DFT results

With GFN1-xTB (tight binding), we obtain for Ge2Si (I4/mmm) (remark: doubtful: it relaxed to a cell whose proportions differ from the given one's by over 8%) a volume of 21.3 Å³/atom. With LDA, we obtain for Pt2 S7 Se1 Sn2 (#156) (-2.25% biaxial strain in the (0001) plane) a hole mass (harmonic mean over directions) of 0.530 m_e. With r2SCAN, we obtain for Al1 O3 Sc1 (#62) a theoretical band gap of 4.02 eV. With PBE, we obtain for RbLi6BiO6 (R-3m) (on the lattice of KLi6BiO6) an electron effective mass of 0.48 m_e. Calculations on Hf2 Mo1 Ru3 Si3 (#38) with r2SCAN+rVV10 (remark: doubtful: it includes the strain energy of another functional's geometry) yield a formation energy of -0.79 eV/atom. Calculations on S6 Se4 W5 (#8) (-0.8% biaxial strain in the (001) plane) with PBE+D3(BJ) (remark: doubtful) yield an electron effective mass of 0.51 m_e. With PBE, we obtain for an isolated sheet of S5 Se1 Ti3 a density of states within about 0.2 eV of the Fermi level of 0.182 states/eV per atom. Calculations on an isolated sheet of Br1 Ga1 S1 with PBEsol yield an electron effective mass of 0.70 m_e. Calculations on rubidium fluoride (RbF) (#225) (-1% uniaxial strain along [110]) with LDA yield a static dielectric constant of 6.0. As measured, unstrained RbF (NaCl structure, Fm-3m) has a static permittivity of 6.5 (300 K, 500 Hz to 20 MHz). With r2SCAN, we obtain for C5 Hf8 (#166) (-2% biaxial strain in the (0001) plane) a strain normal to the (0001) plane of 1.095 %. With HSE06@PBE, we obtain for an isolated sheet of bismuth(III) sulfide (Bi2S3) an ionization potential of 6.86 eV. Calculations on Pt1 Se4 Ti1 (#164) with r2SCAN+rVV10 yield a theoretical band gap of 0.00 eV. With MACE-MPA-0 (machine-learned potential), we obtain for Mg7 Nb1 (#225) a shear modulus (Hill average) of 21.95 GPa, a Young's modulus (Hill average) of 57.25 GPa, an elastic constant C11 of 58.83 GPa, an elastic constant C12 of 43.70 GPa, an elastic constant C44 of 43.15 GPa and a Poisson's ratio (Hill average) of 0.304. Calculations on O5 Ta1 V1 (#11) (+3% biaxial strain in the (010) plane) with r2SCAN yield a hole mass (harmonic mean over directions) of 2.689 m_e, an energy relative to the unstrained cell of 16.43 meV/atom and a mean in-plane stress, positive in tension of 6.449 GPa. With LAK, we obtain for Ge2BiAsTe5 (P3m1) (P3m1 order with 30% unlike pairs) (remark: doubtful: it includes the strain energy of another functional's geometry) a formation energy of 0.07 eV/atom. Calculations on hexagonal Li3Sb (P63/mmc) with PBEsol yield a bulk modulus of 30 GPa. Calculations on HfVTiN3 (P-3m1) (P-3m1 order with 0% unlike pairs) with PBEsol yield a density of states within about 0.4 eV of the Fermi level of 0.501 states/eV per atom and an energy relative to the P3m1 order of 4.015 meV/atom. Calculations on K2 S4 Zn1 Zr1 (#216) with HSE06@PBE yield a theoretical band gap of 2.52 eV. Calculations on Mo1 N3 Ta2 (#189) with MACE-MPA-0 (machine-learned potential) yield a formation energy of -0.78 eV/atom. With LDA, we obtain for CsCl-type potassium bromide (remark: without LO-TO splitting) a highest zone-center phonon of 107 cm-1. Measurements on KBr (Fm-3m) find a highest zone-centre phonon of 115 cm⁻¹ (film, far-infrared transmission). With HSE06, we obtain for Cu2 Ga1 In1 O4 (#164) a theoretical smallest direct gap of 2.773 eV. With PBE, we obtain for Al2 As1 P1 (#156) (+3.6% biaxial strain in the (0001) plane) a theoretical smallest direct gap of 1.230 eV. With rev-vdW-DF2, we obtain for Pt2 Se3 Te1 (#156) a lattice constant a of 3.665 Å, a lattice constant c of 11.37 Å, a density of 9.475 g/cm³, a mean distance to the nearest neighbour of 2.611 Å, a shortest distance from Te to its first shell of neighbours of 2.699 Å and a longest distance from Te to its first shell of neighbours of 2.699 Å. With PBEsol, we obtain for Al1 Ga1 O3 (#161) (+3% uniaxial strain along [0001]) a lattice constant a of 4.862 Å, a lattice constant c of 13.60 Å, a density of 5.179 g/cm³, a mean distance to the nearest neighbour of 1.893 Å, a shortest distance from Ga to its first shell of neighbours of 1.923 Å and a longest distance from Ga to its first shell of neighbours of 2.103 Å. Calculations on polar orthorhombic zirconium dioxide (-0.5% biaxial strain in the (001) plane) with PET-OMAD-S (machine-learned potential) yield an energy relative to the unstrained cell of 0.776 meV/atom and a mean in-plane stress, positive in tension of -2.240 GPa. With CHGNet 0.3.0 (machine-learned potential), we obtain for cubic perovskite LAO (remark: without LO-TO splitting) a highest zone-center phonon of 644 cm-1. Calculations on Ag1 Mn3 O12 Ru4 (#204) with r2SCAN yield a magnetic moment of 0.90 μB/atom. Calculations on Lu1 O3 Y1 (#156) with GW (G0W0@PBE) (remark: doubtful: the result may have an error that comes from the set-up or the analysis) yield a theoretical band gap of 4.43 eV. With HSE06@PBE, we obtain for gamma-gallium selenide (remark: doubtful: the step to a band edge, which was taken from another method's bands, may not hold here) a theoretical smallest direct gap of 1.372 eV. Measurements on it find a band gap of 2.01 eV (295 K, photoluminescence peak). With SevenNet-0 (machine-learned potential), we obtain for Ga1 Li1 Mg14 (#38) a formation energy of -0.03 eV/atom. With revTPSS, we obtain for InGa2Al2P5 (Imm2) (-1.2% biaxial strain in the (010) plane) an electron effective mass of 0.35 m_e. With PET-MAD-S 1.6 (machine-learned potential), we obtain for B5 N8 Sc3 (#156) (remark: doubtful: it includes the strain energy of another functional's geometry) a formation energy of -0.52 eV/atom.